First-principles data

anhydrous carnotite (KUVO6); r2SCAN; volume per atom 15.9 Å³/atom [measured: volume 15.65 Å³/atom (diffraction)]
Ca2CuSi (space group P21/m); r2SCAN; K0 42 GPa
RbBiTi2O6 (space group C2/c); r2SCAN; average QTAIM charge of Rb 0.86 e; average QTAIM charge of Bi 1.96 e; average QTAIM charge of Ti 2.24 e; average QTAIM charge of O -1.22 e
LaY2Mg (space group P4mm); r2SCAN; plasma energy ħω_p 2.32 eV; Fermi velocity vF (rms) 2.95 ×10⁵ m/s; resistivity–mean free path product (ρλ) 28.2 ×10⁻¹⁶ Ω m²; ħω_p,min 1.50 eV; max. plasma freq. 2.63 eV; product of resistivity and electron mean free path along the most favourable axis 22.2 ×10⁻¹⁶ Ω m²
tetragonal Ca2PdZn4Ge3 (space group P-4m2, #115); r2SCAN; real part of the dielectric function at 633 nm 8.9; Im(ε) at 633 nm 19
HfNbGa6 (space group P4/mmm); r2SCAN; small-sphere absorption in water over the 400–700 nm range 6.2 μm²/μm³; small-sphere absorption in water over the 700–1350 nm range 3.2 μm²/μm³
monoclinic CaLaGa3O7 (space group P2_1, #4); r2SCAN; calculated band-gap energy 3.96 eV
monoclinic Pd8Pt2Sn (space group C2/m, #12); r2SCAN; modulus of rigidity 49.5 GPa; E-modulus 137 GPa; Poisson ratio (ν) 0.38; D_calc 13.4 g/cm³; bulk modulus under hydrostatic loading 195 GPa; elastic anisotropy (universal index) 1.9
monoclinic BaPtIn (space group C2/m, #12); r2SCAN; K0 36 GPa
CsSrUBr6 (space group P-31c); r2SCAN+U shifted to the HSE06 gap; E_onset (direct absorption, α = 1/μm) 3.32 eV; calculated E_onset − Eg 0.01 eV; E_onset (direct absorption, α = 10/μm) 3.61 eV; direct optical absorption coefficient α at λ = 589 nm 0.00 per μm; ideal solar conversion efficiency of a 0.5 micron thick PV cell without phonon-assisted absorption 1.6 %
rhombohedral TlLaTeSe (space group R3m, #160); r2SCAN + SOC; valence-band spin splitting Δv 0.00 meV; valence-band spin-splitting strength αv 0.09 eV Å; spin-splitting energy ΔE (CB) 5 meV; k-linear conduction-band spin-splitting coefficient 0.10 eV Å
monoclinic CsLiInBr3 (space group P2_1/m, #11); r2SCAN+rVV10 shifted to the HSE06 gap; E_onset (direct absorption, α = 1/μm) 4.04 eV; calculated E_onset − Eg 0.37 eV; E_onset (direct absorption, α = 10/μm) 4.20 eV; direct optical absorption coefficient α at λ = 589 nm 0.00 per μm; ideal solar conversion efficiency of a 0.5 micron thick PV cell without phonon-assisted absorption 0.1 %
cubic perovskite RbPaO3; r2SCAN shifted to the HSE06 gap; E_onset (direct absorption, α = 10/μm) 5.77 eV; direct optical absorption coefficient α at λ = 589 nm 0.00 per μm; ideal solar conversion efficiency of a 0.5 micron thick PV cell without phonon-assisted absorption 0.0 %
cubic SrCr3Ti4O12 (space group Im-3, #204); r2SCAN+U; magnetic moment 0.00 μB per atom
monoclinic Ag2Cr3NbS8 (space group C2, #5); r2SCAN; stiffness coefficient c11 124 GPa; stiffness coefficient c12 66.7 GPa; stiffness coefficient c13 61.4 GPa; stiffness coefficient c22 121 GPa; stiffness coefficient c23 63.2 GPa; stiffness coefficient c33 131 GPa
cubic Nb6RuAl (space group Pm-3, #200); r2SCAN; Nb 4d partial density of states at the Fermi level per eV per Nb atom 0.76; Ru 4d partial density of states at the Fermi level per eV per Ru atom 0.25; Al 3p partial density of states at the Fermi level per eV per Al atom 0.14